{"formula": "tetragonal Sr2TeSe2", "sg": "I4/mmm, #139", "case": "at 2 GPa", "xc": "rMS-RPBEl", "cell volume per atom [A^3/atom]": 31}
{"formula": "monoclinic RhSiS", "sg": "P21/c, #14", "xc": "PET-MAD-S 1.6 (machine-learned potential)", "cell volume per atom [A^3/atom]": 16}
{"formula": "monoclinic Ag2As2SeS5", "sg": "Cm, #8", "case": "at 3 GPa", "xc": "r2SCAN", "cell volume per atom [A^3/atom]": 21}
{"formula": "cubic Cu7Cd", "sg": "Fm-3m, #225", "xc": "r2SCAN+SOC", "cell volume per atom [A^3/atom]": 13}
{"formula": "hexagonal HgScAu", "sg": "P-62m, #189", "xc": "SG4", "cell volume per atom [A^3/atom]": 20}
{"formula": "orthorhombic Ti3Ir2NiPb2Si", "sg": "Amm2, #38", "xc": "PBEsol", "cell volume per atom [A^3/atom]": 17}
{"formula": "monoclinic VNi5", "sg": "C2/m, #12", "xc": "GAM", "cell volume per atom [A^3/atom]": 11}
{"formula": "hexagonal MnB2", "sg": "P6/mmm, #191", "xc": "PBEsol", "cell volume per atom [A^3/atom]": 7, "lab value": "volume = 7.93 Å³/atom (diffraction)"}
{"formula": "rhombohedral GaB4P5", "sg": "R3m, #160", "xc": "r2SCAN", "cell volume per atom [A^3/atom]": 13}
{"formula": "Na2HgBr4", "sg": "Cmmm", "xc": "BEEF-vdW", "cell volume per atom [A^3/atom]": 31}
{"formula": "Yb2AgAuIn4", "sg": "Amm2", "case": "+3% uniaxial strain along [010]", "xc": "r2SCAN", "cell volume per atom [A^3/atom]": 24}
{"formula": "TaNiB", "sg": "Cmcm", "case": "at 2 GPa", "xc": "PBEsol", "cell volume per atom [A^3/atom]": 11}
{"formula": "tetragonal Pb5CdSe3S3", "sg": "P4/mmm, #123", "xc": "PET-MAD-S 1.6 (machine-learned potential)", "cell volume per atom [A^3/atom]": 27}
{"formula": "Zr4Nb5", "sg": "P-3m1", "xc": "SG4", "cell volume per atom [A^3/atom]": 19}
{"formula": "CsIrF6", "sg": "R-3m", "xc": "r2SCAN", "cell volume per atom [A^3/atom]": 18}
{"formula": "orthorhombic Mn2Fe3Pt2Ni", "sg": "Pmm2, #25", "case": "at 3 GPa", "xc": "SevenNet-0 (machine-learned potential)", "remark": "not the ground state; doubtful: it relaxed to a cell whose proportions differ from the given one's by over 8%", "cell volume per atom [A^3/atom]": 12}